Computed values

Compound & Space group & Case & measured & Method & Remark & Formation energy per atom [eV per atom] \\
\hline
PdAgAuIn & P3m1, no. 156 & - & - & DFT (r2SCAN) & doubtful: it includes the strain energy of another functional's geometry & -0.1 \\
Hf2Pb3C3Sn2 & R3m & - & - & DFT (PBEsol) & doubtful: it includes the strain energy of another functional's geometry & 1.0 \\
Li$_2$HgBi & F$\bar{4}$3m, no. 216 & - & - & DFT (r2SCAN) & - & -0.2 \\
Cu$_2$CdSnO$_4$ & P$\bar{3}$1m, no. 162 & - & - & DFT (r2SCAN) & - & -1.1 \\
CdZnGe$_2$O$_6$ & R3, no. 146 & - & - & SevenNet-l3i5 (machine-learned potential) & - & -1.5 \\
Al$_2$InGa$_3$N$_3$Sb$_3$ & P31m, no. 157 & - & - & DFT (r2SCAN) & - & -0.2 \\
CsCl-type TaMo & - & - & - & DFT (PBEsol) & - & -0.2 \\
Ru2MoGe2Si4 & Cm & - & - & AM05 & doubtful: it includes the strain energy of another functional's geometry & -0.4 \\
BaHfS$_3$ & P6$_3$/mmc, no. 194 & - & - & DFT (PBEsol) & doubtful: it includes the strain energy of another functional's geometry & -1.8 \\
GaAlP$_2$ & R3m, no. 160 & - & - & PET-OMat-S (machine-learned potential) & - & -0.5 \\
SrNiInF$_7$ & C2/c, no. 15 & - & - & PBE+U & - & -3.1 \\
W3MoSi8 & C2/m & - & - & LAK & doubtful: it includes the strain energy of another functional's geometry & -0.3 \\
fluorite-type SiO$_2$ & Fm$\bar{3}$m, no. 225 & - & SiO2 (cristobalite): formation enthalpy -909.5 kJ/mol (298 K, marked uncertain) & DFT (PBEsol) & - & -1.8 \\
ZrTiMoC & P-6m2 & - & - & DFT (PBE) & doubtful: it includes the strain energy of another functional's geometry & -0.2 \\
Nb$_2$Cu$_3$Ag & R$\bar{3}$m, no. 166 & - & - & MS2 & doubtful: it includes the strain energy of another functional's geometry & 0.3 \\
Ga$_2$NP & R3m, no. 160 & - & - & DFT (PBE) & - & -0.2 \\
Mo$_3$WTe$_8$ & - & 2D sheet & - & rev-vdW-DF2 & doubtful: it includes the strain energy of another functional's geometry & -0.1 \\
LiSbSe$_2$ & Cm, no. 8 & - & - & PBE+D3 & doubtful: it includes the strain energy of another functional's geometry & -0.7 \\
Heusler Cu$_2$NiSn & - & - & Cu2NiSn (alloy, Fm-3m): formation enthalpy -56.39 kJ/mol (298 K, tin solution drop calorimetry) & SevenNet-l3i5 (machine-learned potential) & - & 0.0 \\
Ga$_7$SbAs$_8$ & Pm, no. 6 & - & - & MACE-MPA-0 (machine-learned potential) & - & -0.3 \\
Re2WTaTe8 & Pm & - & - & PBE+D3(BJ) & - & -0.1 \\
Hg$_5$SeTe$_4$ & I4/mmm, no. 139 & - & - & WC & doubtful: it includes the strain energy of another functional's geometry & -0.1 \\
AgMn$_2$TlO$_4$ & P6$_3$/mmc, no. 194 & - & - & PBE+U & - & -1.4 \\
KMnVO$_4$ & Pnma, no. 62 & - & - & PBE+U & - & -2.3 \\